In(TeO3)F (P21/c): theory against experiment

Volume
- calculated, HSE06+D3: 14.22 Å³/atom
- calculated, r2SCAN+rVV10: 14.29 Å³/atom
- calculated, r2SCAN: 14.83 Å³/atom
- measured: 14.35 Å³/atom (293 K, diffraction)